Task: estimate the GGA-PBE result for ScAl$_{7}$N$_{8}$ in Pm, #6.
Answer: total (electronic + ionic) dielectric constant 9.5

Task: estimate the GGA-PBEsol result for Al$_{2}$PAs in R3m, #160 (under uniaxial strain of +3% in the [0001] direction).
Answer: total (electronic + ionic) dielectric constant 11.2

In experiments on GeO2 (P42/mnm) at ambient pressure, the static permittivity is 14.5 (single crystal, in the basal plane, infrared reflectance).
Q: What does r2SCAN+D3(BJ)-ATM give for rutile GeO$_{2}$ (at 5 GPa)?
A: The total (electronic + ionic) dielectric constant is 12.0.

Experimentally, unstrained TiO2 (anatase, I41/amd) has a static permittivity of 31 (298 K, at 1 MHz).
Task: estimate the GGA-PBE result for TiO$_{2}$ (anatase) (under uniaxial strain of -2.25% in the [001] direction) (remark: doubtful).
Answer: total (electronic + ionic) dielectric constant 67.5

Q: What does GGA-PBEsol give for Cd$_{6}$S$_{5}$Se in P3m1, #156 (remark: doubtful)?
A: The total (electronic + ionic) dielectric constant is 10.2.

Q: What does GGA-PBEsol give for MgBe$_{2}$P$_{2}$ in P$\bar{3}$m1, #164?
A: The total (electronic + ionic) dielectric constant is 16.9.

Task: estimate the GGA-PBEsol result for Mg4S3Te in P3m1.
Answer: total (electronic + ionic) dielectric constant 7.5

Task: estimate the GGA-PBEsol result for YGaN$_{2}$ in R$\bar{3}$m, #166.
Answer: total (electronic + ionic) dielectric constant 51.1

Task: estimate the PBE+D3(BJ) result for Mo$_{4}$Se$_{5}$Te$_{3}$ in Pm, #6 ((001) biaxial strain, ε = -1%) (remark: doubtful).
Answer: total (electronic + ionic) dielectric constant 16.7

Experimentally, unstrained SiC (15R, R3m) has a static permittivity of 9.7 (in the basal plane).
Q: What does GGA-PBEsol give for 15R-SiC in R3m, #160 (+2.4% biaxial (0001) strain at constant perpendicular cell length)?
A: The total (electronic + ionic) dielectric constant is 10.8.

Q: What does GGA-PBEsol give for Al$_{3}$P$_{2}$As in Imm2, #44 (-2.25% axial strain along [001] at fixed cross-section)?
A: The total (electronic + ionic) dielectric constant is 10.7.

Q: What does PBE+D3(BJ) give for WMoS$_{4}$ in Pm, #6 ((001) biaxial strain, ε = +1%)?
A: The total (electronic + ionic) dielectric constant is 12.7.

Task: estimate the LDA result for Ba$_{2}$PCl in R$\bar{3}$m, #166 (under uniaxial strain of +4.5% in the [1$\bar{1}$00] direction) (remark: doubtful).
Answer: total (electronic + ionic) dielectric constant 18.1

Q: What does GGA-PBEsol give for GaAlP$_{2}$ in P$\bar{4}$m2, #115 (lattice fixed to that of GaAlAs$_{2}$)?
A: The total (electronic + ionic) dielectric constant is 13.1.

Q: What does GGA-PBEsol give for NaLiNb$_{2}$O$_{6}$ in R3, #146 (at 1.5 GPa)?
A: The total (electronic + ionic) dielectric constant is 40.4.

Q: What does GGA-PBE give for Rb2NiF6 in Fm-3m?
A: The total (electronic + ionic) dielectric constant is 5.4.

Task: estimate the GGA-PBE result for 2H delafossite CuGaO$_{2}$.
Answer: total (electronic + ionic) dielectric constant 10.8

Q: What does r²SCAN give for GaAl$_{4}$PAs$_{4}$ in R3m, #160 ((0001) biaxial strain, ε = -1%)?
A: The total (electronic + ionic) dielectric constant is 10.5.

Task: estimate the GGA-PBEsol result for Lu$_{2}$O$_{2}$S in P$\bar{3}$m1, #164.
Answer: total (electronic + ionic) dielectric constant 13.8

Measurements on ScN (Fm-3m) find a static permittivity of 29.5 (film, spectroscopic ellipsometry).
Q: What does GGA-PBE give for ScN in P6$_{3}$mc, #186 (lattice fixed to that of GaN)?
A: The total (electronic + ionic) dielectric constant is 11.3.

Q: What does GGA-PBEsol give for MgZnO2 in P4/mmm (+3% biaxial strain in the (001) plane)?
A: The total (electronic + ionic) dielectric constant is 24.9.

In the lab, ZrO2 (cubic, Fm-3m) at ambient pressure shows a static permittivity of 29.3.
Q: What does GGA-PBE give for cubic ZrO$_{2}$ (at 6 GPa)?
A: The total (electronic + ionic) dielectric constant is 40.1.

When Ti0.5Si0.5O2 (alloy) is measured, the static permittivity is 23 (sol-gel film calcined at 600 C, 0.5 kHz to 13 MHz, approximate).
Task: estimate the GGA-PBEsol result for TiSiO4 in Cmmm (remark: doubtful).
Answer: total (electronic + ionic) dielectric constant 103.2

Task: estimate the GGA-PBEsol result for Ca$_{2}$ZnN$_{2}$ in I4/mmm, #139 (remark: doubtful).
Answer: total (electronic + ionic) dielectric constant 15.4